CuNiRuTa (space group I-4m2) | r2SCAN+rVV10 | density of states N(E) averaged over approximately EF ± 0.2 eV 0.531 states/eV per atom | average Fermi velocity 4.356 10⁵ m/s
HfSnPt2Se8 (space group P2/m), +2.4% uniaxial strain along [100], other dimensions held | MACE-MPA-0+D3(BJ) (machine-learned potential) | frequency of the lowest Γ-point optical mode (negative values denote imaginary frequencies) -48.72 1/cm
BaAu2SiO3Se (space group P1) | r2SCAN+D3(BJ)-ATM | ⟨ε∞⟩ 5.394 | static refractive index n(0) averaged over directions 2.322
Rb2ZrCl2I4 (space group C2/m) | HSE06 | length of lattice vector a 13.21 angstrom | cell parameter along the b axis 8.268 angstrom | lattice parameter c 6.773 angstrom | calculated density 3.841 g cm⁻³ | average distance from each atom to its closest neighbor 2.877 angstrom | conventional unit cell angle β 100.6 deg
MgAs2O6 (space group P-31m), -1.6% [11-20] uniaxial strain | SevenNet-l3i5 (machine-learned potential) | frequency of the lowest Γ-point optical mode (negative values denote imaginary frequencies) 168.9 1/cm
Sn4Fe2Ir2CaSr (space group C222) | r²SCAN (remark: not the ground state; without LO-TO splitting) | ω_max(Γ) 232 1/cm
CuRh2Hf (space group P4/mmm) | TASK | density of states N(E) averaged over approximately EF ± 0.2 eV 0.746 states/eV per atom | average Fermi velocity 3.373 10⁵ m/s
alpha-SrSiO3 (space group C2/c), ε_biax = +3.6% in the (001) plane | PBEsol | volume per atom 15 Å3/atom [measured: unstrained SrSiO3 (C2/c): volume = 14.92 Å³/atom (293 K, diffraction)]
Ga3InPSb3 (space group P3m1), +1% [0001] uniaxial strain | rVV10+SOC | total energy per atom referenced to zero strain 0.846 meV atom⁻¹ | σ (uniaxial, tension positive) 0.912 GPa
RhBr3 (space group C2/m) | PBE0 | computed direct gap Eg,dir 3.374 eV
ScRhPt2 (space group P4/mmm), -2% uniaxial strain along [100] | revTPSS | volume per atom 15 Å3/atom
NaK2H2F (space group Cm) | HSE06 (remark: doubtful: it includes the strain energy of another functional's geometry) | E_form -1.0 eV per atom
Pt2Sn2S4TeSe3 (space group Cm) | rev-vdW-DF2 (remark: doubtful) | electron effective mass 0.61 m0
CdSn4O5 (space group I-4m2), on the lattice of CdZn4O5 | PBEsol | frequency of the lowest Γ-point optical mode (negative values denote imaginary frequencies) -254.3 1/cm
AgLa5 (space group P4/mmm) | r²SCAN | length of lattice vector a 3.816 angstrom | lattice parameter c 13.80 angstrom | calculated density 6.631 g cm⁻³ | average distance from each atom to its closest neighbor 3.482 angstrom | minimum distance from Ag to its nearest neighbors 3.288 angstrom | longest Ag bond length in the first coordination shell 3.288 angstrom
ZnSrO2 (space group R-3m) | HSE06 | volume per atom 19 Å3/atom [measured: ZnSrO2 (Pnma): volume = 13.90 Å³/atom (diffraction)]
MgRhPdZn (space group F-43m) | PBEsol | c44 90.39 GPa | polarization-averaged intraband plasma energy 5.399 eV | orientation-averaged ρλ product 13.96 10⁻¹⁶ Ω m² | Poisson's ratio νH in the Hill approximation 0.301 | vL (polycrystal) 5.218 km/s | polycrystalline shear wave velocity 2.783 km/s
SbNTe (space group P21/c) | rVV10 | volume per atom 34 Å3/atom
Pt3Sb (space group P63/mmc) | MS-B86bl | volume per atom 16 Å3/atom
ZnAgTi (space group P-6m2), at the lattice parameters of HfAgZn | HSE06 | frequency of the lowest Γ-point optical mode (negative values denote imaginary frequencies) 60.28 1/cm
Zn2Cd2SSe3 (space group Amm2) | Stillinger-Weber (force field) | compression modulus 65 GPa
CdPb2S3 (space group Immm), +0.8% biaxial strain in the (001) plane | r²SCAN | length of lattice vector a 4.088 angstrom | cell parameter along the b axis 5.941 angstrom | lattice parameter c 12.24 angstrom | calculated density 6.961 g cm⁻³ | average distance from each atom to its closest neighbor 2.808 angstrom | minimum distance from S to its nearest neighbors 2.732 angstrom
c-Hf3N4, [110] axis strained by +3%, remaining dimensions unchanged | r²SCAN | static k value 47 [measured: Hf3N4 (amorphous): static permittivity = 30 (film, grown by atomic layer deposition)]
Ru2Al3 (space group P-3m1) | PET-MAD-S 1.6 (machine-learned potential) | volume per atom 15 Å3/atom